Calculated properties

crystal; symmetry; system; theory; remark; result; expt.
Ba2ZrSnO6; Fm-3m; at 3 GPa; AM05; -; atomic volume 14.1 Å³/atom; -
half-Heusler TiIrSb; F-43m; -; GW (G₀W₀@r²SCAN); -; calculated VBM–CBM gap 1.34 eV; optical gap 2.4 eV (diffuse reflectance)
tetragonal NaTiSe2; I-4m2; -; DFT (PBEsol); -; B0 35 GPa; -
ZnAgGaTe3; Cm; -; HLE16; -; electron band mass 0.14 m₀; -
trigonal NaIrS2; P-3m1; -; PET-MAD-S 1.6 (machine-learned potential); -; heat of formation -0.87 eV atom⁻¹; -
monoclinic KCuH2; C2/m; +3% [001] uniaxial strain; DFT (PBEsol); without LO-TO splitting; highest optical phonon frequency at Γ 1379 cm-1; -
La2Rh4Zn5In; Cmmm; -; PET-OMat-S (machine-learned potential); -; atomic volume 18.6 Å³/atom; -
Sn4SSe3; R-3m; -3.6% uniaxial strain along [1-100], other dimensions held; PET-OMAD-S (machine-learned potential); without LO-TO splitting; highest optical phonon frequency at Γ 206 cm-1; -
rhombohedral CrPb3SeTe3; R3m; -; PBEsol+SOC; -; "density of states within about 0.2 eV of the Fermi energy 0.424 states/eV per atom; largest on-site spin moment 3.632 μB; max. abs. orbital moment on a single atom 0.026 μB"; -
CsKNa2S2; P4mm; -; hybrid DFT (HSE06); -; calculated Eg (direct) 3.421 eV; -
trigonal zinc silicate (Zn2SiO4); P-3m1; -; DFT (PBEsol); -; electron band mass 0.32 m₀; -
tetragonal YMo2Si2C; P4/mmm; -; hybrid DFT (HSE06); -; density of states within about 0.2 eV of the Fermi energy 0.347 states/eV per atom; -
orthorhombic RhPtZnSn; Pmmm; -; DFT (PBEsol); -; "longitudinal wave speed cL in a polycrystal 4.539 km/s; shear sound speed (polycrystalline) 2.170 km/s; elastic-constant Debye temperature TD 292.4 K"; -
Fr3CsAt4; Im-3m; -; DFT (r2SCAN); -; atomic volume 54.5 Å³/atom; -
cubic RuAl3; Pm-3n; -; optB88-vdW; -; atomic volume 15.0 Å³/atom; -
rhombohedral Cu2AlGa3O8; R-3m; -; hybrid DFT (HSE06); -; net spin moment 0.14 Bohr magnetons per atom; -